Simulation summary

ZnO(10-10) slab, slab thickness = 8.4 Å / PBE / E<sub>vac</sub> − E<sub>VBM</sub> 5.9 eV; vs experiment: ionisation energy 7.82 eV ((10-10) face)
NaBa<sub>3</sub>SbO<sub>6</sub> (R-3c, rhombohedral) / LDA / formation enthalpy -2.6 eV per atom
Ag<sub>2</sub>Mg<sub>2</sub>CO (R3m, rhombohedral), (0001) biaxial strain ε<sub>∥</sub> = -0.8%, ordered-cell indexing / PBEsol / N(E) within ~0.4 eV of E<sub>F</sub> 0.295 states/eV per atom
Ru<sub>2</sub>Br<sub>3</sub>I<sub>3</sub> (Amm2, orthorhombic), Se-for-I substitution (site 2 of 2), 1 out of 12 / rev-vdW-DF2 / N(E) within ~0.4 eV of E<sub>F</sub> 0.694 states/eV per atom
In<sub>4</sub>Sb<sub>3</sub>P (P-43m, cubic) / B3PW91 (remark: doubtful: the run may have ended in a false, metastable or unconverged electronic or spin state) / theoretical band-gap energy 0.0 eV
CsPbF<sub>3</sub> (Amm2, orthorhombic) / HSE06@PBE / theoretical band-gap energy 4.2 eV
InGaP<sub>2</sub>(100) slab (Pmn2<sub>1</sub>, orthorhombic), slab thickness = 4.0 Å / PBEsol / electron affinity χ 3.8 eV
Al<sub>2</sub>Ru(110) slab (Fm-3m, cubic), slab thickness = 10.2 Å / SCAN / N(E) within ~0.2 eV of E<sub>F</sub> 0.424 states/eV per atom